At the PBE level, the neutral Ti vacancy in cubic dititanium carbide (supercell of 24 atoms) shows an average displacement of first-nearest-neighbor atoms away from the defect site of 0.068 Å and a largest host-atom relaxation distance of 0.069 Å.

According to HSE06@PBE, SnSiO<sub>4</sub> (Pc) has a calculated band gap E<sub>g</sub> of 4.65 eV.

At the LDA level, TaWMo (Fmm2) shows an average DOS within approximately ±0.2 eV of the Fermi level of 0.487 states/eV per atom and a mean carrier speed at the Fermi energy of 7.559 10⁵ m/s.

According to r²SCAN, a Sn dopant on an Al site in InAlPAs (Pmm2) (1 of 8 replaced) has a substitution energy of 2.15 eV.

According to PET-OMat-S (machine-learned potential), Ba<sub>4</sub>SeS<sub>3</sub> (Pm-3m) has a bulk modulus K of 40 GPa.

According to PBEsol, the (100) LaPd<sub>2</sub>Ge<sub>2</sub> surface (I4/mmm) (6.5 Å thick) has a workfunction of 3.97 eV.

At the PBE level, a neutral Sb-on-Ga antisite (site 1 of 2) in InGaAlSb2As (Pm) (24-atom cell, from the pure elements) (remark: doubtful: it includes the strain energy of another functional's geometry) shows an E<sub>form</sub> of 1.66 eV.

At the PBE level, the (10-10) HfZrN<sub>2</sub> surface (R-3m) (5.5 Å thick) (remark: doubtful: it includes the strain energy of another functional's geometry) shows an E<sub>surf</sub> of 2.67 J m-2.

At the PBEsol level, the (100) MgCuSe<sub>2</sub> surface (Pmn2<sub>1</sub>) (6.0 Å thick) shows a workfunction of 5.44 eV.

According to PBEsol, La<sub>2</sub>I<sub>3</sub>Br<sub>3</sub> (P3) has an a-axis length of 8.283 Å and a length of lattice vector c of 4.538 Å.

At the PBEsol level, the (10-10) hexagonal Laves phase HfAl<sub>2</sub> surface (4.5 Å thick) shows an average nearest-neighbor distance of 2.693 Å, a film thickness (nucleus to nucleus) of 3.344 Å and a minimum atomic pair distance r<sub>min</sub> of 2.502 Å.

According to PBEsol, Rb<sub>2</sub>Au<sub>2</sub>I<sub>3</sub>Cl<sub>3</sub> (P1) (remark: doubtful: the gap is so narrow that the bands may be crossed or inverted) has a calculated band gap E<sub>g</sub> of 0.13 eV.

At the r²SCAN level, a vanadium dopant on a Ti site (site 3 of 3) in ZrTi<sub>3</sub>Si<sub>4</sub> (Pm) (16.7% V-doped) shows an average DOS within approximately ±0.4 eV of the Fermi level of 0.413 states/eV per atom.

According to PBEsol, milotaite (PdSbSe) has an a-axis length of 6.313 Å, a mass per unit volume of 8.110 g/cc, an average nearest-neighbor distance of 2.614 Å and a minimum atomic pair distance r<sub>min</sub> of 2.597 Å. In the lab, it shows a = 6.323 Å and a density of 8.09 g/cm³ (milotaite, calculated from X-ray cell).

At the r²SCAN level, the (100) surface of TaMoC2 (Imm2) (4.4 Å film) shows a workfunction of 4.10 eV.

According to r²SCAN, CoRu<sub>7</sub>Ge<sub>4</sub>Si<sub>4</sub> (P1) (two dopants in close proximity) (remark: doubtful: the moment doesn't fit the electron count, so bands are partly filled on this k-mesh) has a total magnetic moment per cell of 2.226 Bohr magnetons and a maximum local spin moment of 1.221 Bohr magnetons.

At the LDA level, the (110) GeSiO<sub>4</sub> surface (I4<sub>1</sub>md) (4.3 Å thick) shows a VBM depth below vacuum of 8.97 eV.

According to HSE06@PBE, the (100) t-zirconium(IV) oxide surface (7.2 Å thick) has a VBM depth below vacuum of 7.08 eV.

At the PBEsol level, a neutral As-on-Ru antisite in marcasite-type RuAs2 (Pnnm) (24-atom cell, Ru-rich) shows an E<sub>form</sub> of 4.49 eV.

According to PBE, the (010) surface of LiZrNbCu (Pmm2) (6.5 Å film) has an average nearest-neighbor distance of 2.658 Å, a film thickness (nucleus to nucleus) of 5.196 Å and a minimum atomic pair distance r<sub>min</sub> of 2.460 Å.

At the r²SCAN level, the (101) surface of SrCo2As2 (I4/mmm) (3.8 Å film) shows a magnetization M of 0.65 μ_B/atom.

According to SevenNet-0+D3(BJ) (machine-learned potential), SbI<sub>3</sub>F<sub>8</sub> (P-1) has a bulk modulus K of 8 GPa.

According to B3LYP, a N dopant on a P site (site 2 of 2) in Ga<sub>5</sub>P<sub>2</sub>As<sub>3</sub> (R3m) (1 of 8 replaced) has a calculated maximum bandgap in the neighbourhood of the Fermi energy of 0.900 eV and a calculated HOMO-LUMO gap of 0.900 eV. Experimentally, undoped GaAs0.6P0.4 (alloy, F-43m) has a band gap of 1.91 eV (300 K).

At the PBE level, Hf2Ag (I4/mmm) (remark: doubtful: it includes the strain energy of another functional's geometry) shows an enthalpy of formation of -0.12 eV/atom.

At the PBEsol level, an In dopant on a Zn site (site 1 of 2) in 4H-zinc monosulfide (1 of 16 replaced) (remark: doubtful: the moment doesn't fit the electron count, so bands are partly filled on this k-mesh) shows a total magnetic moment per cell of 0.667 Bohr magnetons and a maximum local spin moment of 0.114 Bohr magnetons.

According to LDA, the neutral Re self-interstitial in hcp rhenium (P6<sub>3</sub>/mmc) (36-atom host supercell, chemical potentials taken from the elemental phases) (remark: doubtful: it includes the strain energy of another functional's geometry) has an E<sub>form</sub> of 9.02 eV.

According to r²SCAN, a freestanding sheet of ZrSnS<sub>2</sub>Se<sub>2</sub> (Pm) (2 ML) (remark: doubtful) has a VBM depth below vacuum of 6.41 eV.

According to PBE+D3(BJ), a neutral Ga-on-In antisite (site 5 of 5) in In<sub>5</sub>GaAs<sub>5</sub>Sb (P3m1) (48-atom host supercell, chemical potentials taken from the elemental phases) (remark: doubtful: it includes the strain energy of another functional's geometry) has an E<sub>form</sub> of -0.16 eV.

According to rigid-ion Morse (force field), the (100) SnGeO<sub>4</sub> surface (P-42<sub>1</sub>m) (6.9 Å thick) has an E<sub>surf</sub> of 2.04 J m-2.

At the PBE level, a neutral vanadium-on-Hf antisite (site 2 of 2) in Hf<sub>2</sub>TiVO<sub>8</sub> (Pm) (supercell of 24 atoms) shows an average displacement of first-nearest-neighbor atoms away from the defect site of -0.114 Å and a largest host-atom relaxation distance of 0.191 Å.

According to PET-MAD-S 1.6 (machine-learned potential), LaThZn (Ima2) (remark: doubtful: it relaxed to a cell whose proportions differ from the given one's by over 8%) has a G<sub>VRH</sub> of 14.89 GPa, an aggregate Young's modulus Y (VRH) of 40.37 GPa, a highest phonon frequency at q = 0 for the cell used in the calculation of 136.4 cm⁻¹, a Poisson's ratio ν<sub>H</sub> in the Hill approximation of 0.356, a longitudinal wave speed c<sub>L</sub> in a polycrystal of 2.767 km s⁻¹ and a shear sound speed (polycrystalline) of 1.310 km s⁻¹.

According to MACE-MPA-0 (machine-learned potential), Cd<sub>2</sub>SSe (P4/mmm) has an average volume per atom of 22.3 Å³/atom.